Calculated properties

formula; symmetry; case; experiment; functional; remark; result
trigonal ordered W₀.₅Mo₀.₅SSe; P3̄m1; uniaxial [11̄00] strain of +1%, laterally clamped; -; PBE+D3(BJ); -; "total energy per atom referenced to zero strain 1.121 meV atom⁻¹; uniaxial stress (+ tensile, − compressive) 2.095 GPa"
orthorhombic Mn-Co-Ni compound MnCoNi₆; Pmm2; uniaxial strain ε = +4.5% along [001]; -; DFT-PBE; -; "longest Ni bond length in the first coordination shell 2.668 angstrom; mean transverse normal strain -1.185 %"
monoclinic KCoSiO₄; Cc; -; -; DFT-r2SCAN; -; largest atomic spin magnetic moment 3.010 μB
rhombohedral Bi; -; -; highest zone-centre phonon 90 cm⁻¹ (rhombohedral, single crystal, 300 K, Raman scattering); DFT-PBE; without LO-TO splitting; highest phonon wavenumber at q = 0 (without LO–TO splitting) 101 cm-1
cubic CaTiO₃; -; -; CaTiO3 (orthorhombic perovskite, Pnma): smallest direct gap 3.5 eV (Gamma-Gamma, approximate); PW91; -; calculated minimum vertical band gap 2.372 eV
trigonal potassium palladium carbide K₂PdC₂; P3̄m1; -2.25% biaxial strain parallel to (101̄0), zero out-of-plane strain; -; DFT-PBEsol; -; lowest q = 0 optical phonon frequency ν_opt (minus sign if imaginary) 55.08 cm-1
tetragonal tin oxide SnO₂; P4₂/nmc; -; SnO2 (rutile, P42/mnm): highest zone-centre phonon 776 cm⁻¹ (B2g Raman); PBE+U; without LO-TO splitting; highest phonon wavenumber at q = 0 (without LO–TO splitting) 663 cm-1
luzonite Al₀.₂₅Ga₀.₇₅As; P4̄3m; -; -; PET-OMAD-S (machine-learned potential); -; V/N 22.8 Å3/atom
monoclinic barium europium nickel phosphide BaEuNi₄P₄; C2/m; -; -; PET-OMat-S (machine-learned potential); -; compression modulus 72 GPa
orthorhombic titanium tungsten niobium silicide TiW₂NbSi₄; Pmm2; -; -; PET-MAD-S 1.6 (machine-learned potential); "doubtful: it relaxed to a cell whose proportions differ from the given one's by over 8%; without LO-TO splitting"; highest phonon wavenumber at q = 0 (without LO–TO splitting) 445 cm-1
tetragonal scandium niobium oxide ScNbO₄; P4̄m2; -; -; SevenNet-0+D3(BJ) (machine-learned potential); -; enthalpy of formation -2.97 eV per atom
monoclinic manganese iridium rhodium silicide Mn₄Ir₃RhSi₄; Pm; uniaxial strain ε = -1.6% along [010]; -; PET-OMat-S (machine-learned potential); -; V/N 13.9 Å3/atom
tetragonal Ni-Pd compound NiPd; P4/nmm; -; -; DFT-PBEsol; -; lowest q = 0 optical phonon frequency ν_opt (minus sign if imaginary) 118.9 cm-1
SnSi7C8; Pm; -; -; DFT (LDA); doubtful: it includes the strain energy of another functional's geometry; enthalpy of formation -0.07 eV per atom
trigonal strontium vanadium tin sulfide Sr₂VSnS₆; P3̄m1; -; -; MACE-MPA-0 (machine-learned potential); -; lowest q = 0 optical phonon frequency ν_opt (minus sign if imaginary) -79.60 cm-1
tetragonal Hf-Au compound Hf₂Au; I4/mmm; +3% (001) biaxial strain; -; DFT-PBE; -; (001) out-of-plane strain -3.871 %
HfTiS4; P-4m2; -; -; DFT-PBEsol; doubtful: the gap is so narrow that the bands may be inverted; harmonic mean of the directional hole effective masses 0.233 mₑ
cubic Mg-Ag-Al compound MgAg₂Al; Fm3̄m; -; -; vdW-DF-C09; without LO-TO splitting; highest phonon wavenumber at q = 0 (without LO–TO splitting) 260 cm-1
MnFe2Ni9; Cmmm; +3% biaxial strain in the (100) plane; -; DFT-PBE; -; calculated band gap Eg 0.00 eV
hexagonal yttrium cadmium aluminum sulfide Y₃CdAlS₇; P6₃; +1.5% (0001) biaxial strain; -; DFT-PBEsol; -; electron effective mass 0.55 mₑ
trigonal Hf₃W₃CN₅; P3m1; -; -; DFT-PBE; -; V/N 11.0 Å3/atom
monoclinic europium calcium manganese phosphide EuCaMn₄P₄; P2/m; +0.8% (001) biaxial strain; -; DFT-PBE; -; net magnetic moment μ 1.50 μB per atom
CsCl-type MgAu; -; +3% biaxial strain parallel to (111), zero out-of-plane strain; -; WC; -; "mean density of states in a window of roughly ±0.2 eV centred on EF 0.298 states/eV per atom; avg. Fermi velocity vF 13.14 10⁵ m/s"
V3As2Se3; P-62m; +1.5% shear strain between [0001] and [1-100]; -; DFT (LDA); not the ground state; net magnetic moment μ 0.37 μB per atom
trigonal cadmium mercury zinc selenide CdHg₃Zn₂Se₆; P3m1; -; -; SevenNet-l3i5 (machine-learned potential); -; enthalpy of formation -0.41 eV per atom
trigonal ordered PbS₀.₅Se₀.₅; P3m1; -; PbS0.5Se0.5 (alloy, Fm-3m): band gap 0.33 eV (300 K); DFT-HSE06; -; calculated band gap Eg 1.69 eV
orthorhombic ordered PbHf₀.₅Ti₀.₅O₃; Pmm2; +1% (100) biaxial strain; -; DFT-PBEsol; -; V/N 13.5 Å3/atom
CoSn; Pm-3m; -; -; WC; -; V/N 15.0 Å3/atom
MnP-type PtGe; Pnma; +1% uniaxial strain along [010]; -; r2SCAN+rVV10; -; mean density of states in a window of roughly ±0.2 eV centred on EF 0.252 states/eV per atom
rhombohedral SnSi₆Ge₇; R3m; uniaxial strain ε = +2% along [0001]; -; DFT-PBE; -; calculated band gap Eg 0.00 eV
ilmenite-type MnGeO₃; R3̄; -; MnGeO3 (Pbca): volume 12.07 Å³/atom (diffraction); DFT-PBE; -; V/N 10.8 Å3/atom
MgCdZn2Se4; Pm; -; -; HSE06@PBE; -; calculated band gap Eg 2.08 eV